First-principles data

## CsPt2As2 [I4/mmm]
r2SCAN+rVV10 results
magnetic moment per atom: 0.00 μ_B/atom

## hexagonal CsLa3Sb2Te2 [#194]
r2SCAN+rVV10 results
magnetic moment per atom: 0.00 μ_B/atom

## rhombohedral Mg2ScSbO6 [#146]
DFT-LDA results
magnetic moment per atom: 0.00 μ_B/atom

## EuHfP2 [R-3m]
r2SCAN meta-GGA results
magnetic moment per atom: 0.00 μ_B/atom

## orthorhombic La5Rh4P [#71]
r2SCAN meta-GGA results
magnetic moment per atom: 0.00 μ_B/atom

## monoclinic La2CuGaSi [#12]
r2SCAN meta-GGA results
magnetic moment per atom: 0.08 μ_B/atom

## Ruddlesden-Popper SrLa2Al2O7
r2SCAN meta-GGA results
magnetic moment per atom: 0.00 μ_B/atom

## orthorhombic AcPd2Al3 [#63]
r2SCAN meta-GGA results
magnetic moment per atom: 0.00 μ_B/atom

## BaSnI4 [C2/m]
HSE06+D3 results
magnetic moment per atom: 0.00 μ_B/atom

## Cu3Au-type La3In
r2SCAN+rVV10 results
remark: the magnetic order is undecided
magnetic moment per atom: 0.17 μ_B/atom

## rhombohedral potassium lutetium sulfide (KLuS2) [#166]
r2SCAN meta-GGA results
magnetic moment per atom: 0.00 μ_B/atom

## tetragonal MgZnSe2 [#115]
r2SCAN+rVV10 results
magnetic moment per atom: 0.00 μ_B/atom

## trigonal EuCd2As2 [#164]
r2SCAN+rVV10 results
remark: the magnetic order is undecided
magnetic moment per atom: 1.40 μ_B/atom
measured: saturation moment per atom = 1.4 μB (trigonal layered, 4 K, magnetometry)

## AgHg [Pmma]
r2SCAN meta-GGA results
magnetic moment per atom: 0.00 μ_B/atom

## Ca2CuSi [Amm2]
r2SCAN meta-GGA results
magnetic moment per atom: 0.00 μ_B/atom

## D03 LaMg3
DFT (PBE) results
magnetic moment per atom: 0.00 μ_B/atom